Simulation summary

rock-salt PbTe [Fm3̄m, No. 225]; B3LYP; computed E_gap 1.5 eV [lab value: band gap 0.29 eV (cubic, 300 K)]
KScF4 [I-4m2], on the lattice of KGaF4; HSE03; computed E_gap 8.3 eV
lithium gallium hafnium oxide (LiGaHf₂O₆) [Pmm2, No. 25]; PBEsol; computed E_gap 1.7 eV
tin lead sulfide (SnPb₃S₄) [Pm3̄m, No. 221], on the lattice of SnPb3Se4; PBEsol; computed E_gap 0.0 eV
NaCl-type MgSe; GW (G₀W₀@PBE); computed E_gap 2.9 eV [lab value: MgSe (zinc blende, F-43m): band gap 4.05 eV (300 K)]
indium gallium aluminum arsenide (In₂GaAlAs₄) [Pm, No. 6], +2% biaxial strain in the (001) plane, other dimensions held; PBE; computed E_gap 0.0 eV
Li2O [Fm-3m], +2% biaxial strain in the (111) plane, other dimensions held; r2SCAN; computed E_gap 5.6 eV [lab value: unstrained Li2O (Fm-3m): band gap 8.0 eV]
zinc-blende ZnS [F4̄3m, No. 216], +0.75% shear strain between [001] and [110]; GW (G₀W₀@PBE); computed E_gap 3.4 eV [lab value: unstrained ZnS (sphalerite, F-43m): band gap 3.6 eV]
lead bismuth titanium oxide (PbBi₂TiO₆) [R32, No. 155], at 6 GPa; HSE06; computed E_gap 1.7 eV
SnSTe, free-standing 2D crystal; RPBE; computed E_gap 0.0 eV
bismuth lutetium aluminum oxide (Bi₂LuAlO₆) [P4/mmm, No. 123]; optB86b-vdW; computed E_gap 0.0 eV
molybdenum sulfide (MoS₂), free-standing 2D crystal, +0.5% uniaxial strain along a shortest lattice vector; PBE; computed E_gap 1.6 eV
thallium gallium selenide (TlGaSe₂) [I222, No. 23]; LDA; computed E_gap 0.2 eV [lab value: TlGaSe2 (C2/c): band gap 1.93 eV]
VWO5 [I4mm], on the lattice of GeWO5; r2SCAN; computed E_gap 0.0 eV
WMo2Al [Ama2], +1.2% uniaxial strain along [001]; r2SCAN; computed E_gap 0.0 eV
Mg6ZnS7 [R-3m], -1% uniaxial strain along [0001]; PBEsol; computed E_gap 1.9 eV